Calculated properties

We ran PBE on monoclinic Ga3Fe14Y2C2 (space group C2/m, no. 12) and found that its volume is 12.8 Å³ per atom.
When trigonal AlInCu2O4 (space group P-3m1, no. 164) (uniaxial strain ∥ [0001]: -1%) is calculated with MACE-MPA-0 (machine-learned potential), the volume is 12.2 Å³ per atom.
When monoclinic GeSiO4 (space group P21, no. 4) is calculated with PBE, the volume is 15.5 Å³ per atom.
We ran PET-OMat-S (machine-learned potential) on monoclinic NiCo3SiGe (space group Pm, no. 6) ((010) plane strained biaxially by +1.5%) and found that its volume is 11.4 Å³ per atom.
When monoclinic WCaSr2O6 (space group P21/c, no. 14) is calculated with MACE-MPA-0 (machine-learned potential), the volume is 14.4 Å³ per atom. In the lab, WCaSr2O6 (P21/c) shows a volume of 13.84 Å³/atom (293 K, diffraction).
When trigonal SnZrHfS6 (space group P3m1, no. 156) ((0001) plane strained biaxially by -2%) is calculated with PBE+D3(BJ), the volume is 21.2 Å³ per atom.
When InScSeTe2 (space group R3m) is calculated with LDA, the volume is 27.3 Å³ per atom.
We ran r2SCAN on CsHg4As3 (space group P4/mmm) and found that its volume is 28.5 Å³ per atom.
We ran MACE-MPA-0 (machine-learned potential) on FeCoNi (space group P3m1) and found that its volume is 11.3 Å³ per atom.
We ran PBE on rhombohedral MnCdS2 (space group R3m, no. 160) (remark: not the ground state) and found that its volume is 24.1 Å³ per atom.
We ran PET-MAD-S 1.6 (machine-learned potential) on monoclinic PdTiZr2Si4 (space group Pm, no. 6) ((001) plane strained biaxially by -3.6%) and found that its volume is 16.1 Å³ per atom.
We ran PBEsol on orthorhombic Al2GaN3 (space group C222, no. 21) (pressure: 7.5 GPa) and found that its volume is 10.4 Å³ per atom.
We ran CHGNet 0.3.0 (machine-learned potential) on monoclinic Ni2Fe3 (space group C2/m, no. 12) and found that its volume is 11.4 Å³ per atom.
When rhombohedral Sb (space group R-3m, no. 166) is calculated with rSCAN, the volume is 31.8 Å³ per atom. In the lab, it shows a volume of 30.14 Å³/atom (diffraction).
When trigonal ReMoW2S8 (space group P3m1, no. 156) is calculated with PBE+D3(BJ), the volume is 17.2 Å³ per atom.
We ran CHGNet 0.3.0 (machine-learned potential) on wurtzite GaN and found that its volume is 11.7 Å³ per atom. Experiment gives it a volume of 11.52 Å³/atom (diffraction).